Calculated properties

r2SCAN+D3(BJ) run on KOsF6 (space group R-3m) finished: volume = 14.8 Å³/atom [observed: KOsF6 (R-3): volume = 15.14 Å³/atom (diffraction)]
MACE-MPA-0 (machine-learned potential) run on Mg5Se2Te3 (space group I-4m2) finished: volume = 31.2 Å³/atom
PET-MAD-S 1.6+D3(BJ) (machine-learned potential) run on Ba2AgSb (space group R3m) finished: volume = 42.8 Å³/atom
MACE-MPA-0 (machine-learned potential) run on Cs2ScO6Cl (space group Fm-3m) finished: volume = 15.5 Å³/atom